Calculated properties

Calculations on LaY4Au5 in P4/mmm with PET-OMat-S (machine-learned potential) (remark: without LO-TO splitting) yield a highest Γ-point phonon frequency of 158 cm⁻¹.

With PBEsol, we obtain for substitutional nickel on the silver site in tetragonal Pt6AgIn in P4/mmm (1/4 substitution) a substitution energy E_sub of -0.28 eV.

With HISS, we obtain for a neutral Ag vacancy (5-fold site) in Ca2Ag3AlSn4 in P-4m2 (30-atom cell) a mean density of states in a window of roughly ±0.4 eV centred on E_F of 0.214 states/eV per atom.

With LDA, we obtain for triclinic InAl2B2As5 in P1 a theoretical E_gap (HOMO-LUMO) of 0.188 eV.

With PBEsol, we obtain for monoclinic KGeF2Cl in P2_1/m a mean atomic volume of 21.7 Å^3/atom.

With r²SCAN+D3(BJ), we obtain for hexagonal NbTe2 in P6_3/mmc a mean atomic volume of 26.5 Å^3/atom. As measured, NbTe2 (C2/m) has a volume of 26.20 Å³/atom (diffraction).

Calculations on the fcc Ag (311) surface (thickness t = 4.9 Å) with HISS yield a work function Φ of 4.11 eV. Measurements on Ag (Fm-3m) find a work function of 4.3 eV (bulk).

With MACE-MPA-0 (machine-learned potential), we obtain for orthorhombic Fe6PdNi5 in Cmmm a minimum optical phonon frequency ω_min at the Γ point (imaginary modes negative) of 118.2 cm⁻¹.